DFT results

| formula | space group | system | theory | result | lab value |
|---|---|---|---|---|---|
| rutile SnO2 | P42/mnm | +1.5% biaxial strain in the (001) plane | PBEsol | cell parameter a 4.842 Å; c-axis lattice parameter 3.181 Å; ρ 6.710 g/cc; average nearest-neighbor distance 2.071 Å; smallest first-neighbour distance of oxygen 2.071 Å; distance from O to its farthest first-shell neighbor 2.098 Å | unstrained SnO2 (cassiterite, P42/mnm): density = 6.95 g/cm³ (single crystal); unstrained SnO2 (rutile, P42/mnm): a = 4.74, c = 3.19 Å |
| BeZnSeTe | P3m1 | under biaxial strain of +0.75% in the (0001) plane | PBEsol | cell parameter a 3.996 Å; c-axis lattice parameter 6.505 Å; ρ 5.188 g/cc; average nearest-neighbor distance 2.339 Å; smallest first-neighbour distance of beryllium 2.226 Å; distance from Be to its farthest first-shell neighbor 2.448 Å | - |
| CaZn2Sb2 | P-3m1 | - | r2SCAN | cell parameter a 4.441 Å; c-axis lattice parameter 7.462 Å; ρ 5.398 g/cc; average nearest-neighbor distance 2.794 Å; smallest first-neighbour distance of zinc 2.690 Å; distance from Zn to its farthest first-shell neighbor 2.785 Å | a = 4.434, c = 7.449 Å (trigonal CaAl2Si2 type, 173 K, single crystal x-ray diffraction) |
| rock-salt BaSe | Fm-3m | - | PBEsol | cell parameter a 6.550 Å; ρ 5.113 g/cc; average nearest-neighbor distance 3.275 Å | a = 6.593 Å (NaCl type, 298 K), density = 5.02 g/cm³ (B1) |
| B3N2As | I-4m2 | - | PBEsol | cell parameter a 2.830 Å; c-axis lattice parameter 12.13 Å; ρ 4.628 g/cc; average nearest-neighbor distance 1.698 Å | - |
| Be | P6_3/mmc | external pressure of 5 GPa | PBEsol | cell parameter a 2.223 Å; c-axis lattice parameter 3.523 Å; ρ 1.984 g/cc; average nearest-neighbor distance 2.180 Å; smallest first-neighbour distance of beryllium 2.180 Å; distance from Be to its farthest first-shell neighbor 2.223 Å | Be (hcp, P63/mmc) at ambient pressure: a = 2.286, c = 3.584 Å; Be (hexagonal, P63/mmc) at ambient pressure: density = 1.82 g/cm³ (293 K) |
| InAlN2 (indium aluminum nitride) | R3m | under biaxial strain of -0.8% in the (0001) plane | PBEsol | cell parameter a 3.275 Å; c-axis lattice parameter 16.46 Å; ρ 5.534 g/cc; average nearest-neighbor distance 1.946 Å; smallest first-neighbour distance of nitrogen 1.859 Å; distance from N to its farthest first-shell neighbor 2.171 Å | - |
| rock-salt SrSe | - | external pressure of 4 GPa | PBEsol | cell parameter a 6.051 Å; ρ 4.994 g/cc; average nearest-neighbor distance 3.026 Å; smallest first-neighbour distance of selenium 3.026 Å; distance from Se to its farthest first-shell neighbor 3.026 Å; volumetric strain -7.205 % | SrSe (Fm-3m) at ambient pressure: density = 4.54 g/cm³; SrSe (cF8, Fm-3m) at ambient pressure: a = 6.23 Å |
| wurtzite SiC | - | - | PBEsol | cell parameter a 3.076 Å; c-axis lattice parameter 5.048 Å; ρ 3.220 g/cc; average nearest-neighbor distance 1.883 Å; smallest first-neighbour distance of silicon 1.883 Å; distance from Si to its farthest first-shell neighbor 1.897 Å | a = 3.08 Å (2H, approximate value), density = 3.2 g/cm³ (2H wurtzite, single crystal, X-ray density, X-ray diffraction) |
| bcc Nb | - | external pressure of 12 GPa | PBEsol | cell parameter a 3.211 Å; ρ 9.322 g/cc; average nearest-neighbor distance 2.781 Å; smallest first-neighbour distance of niobium 2.781 Å; distance from Nb to its farthest first-shell neighbor 2.781 Å; volumetric strain -5.698 % | Nb (bcc, Im-3m) at ambient pressure: a = 3.301 Å (298 K); Nb (cubic, Im-3m) at ambient pressure: density = 8.57 g/cm³ (298 K) |
| Al2PAs | P-4m2 | - | PBEsol | cell parameter a 3.940 Å; c-axis lattice parameter 5.572 Å; ρ 3.069 g/cc; average nearest-neighbor distance 2.399 Å | - |
| cubic perovskite KZnF3 | - | - | r2SCAN | cell parameter a 4.050 Å; ρ 4.036 g/cc; average nearest-neighbor distance 2.193 Å; smallest first-neighbour distance of fluorine 2.025 Å; distance from F to its farthest first-shell neighbor 2.025 Å | a = 4.05 Å, density = 4.024 g/cm³ (cubic perovskite, 295 K, X-ray density) |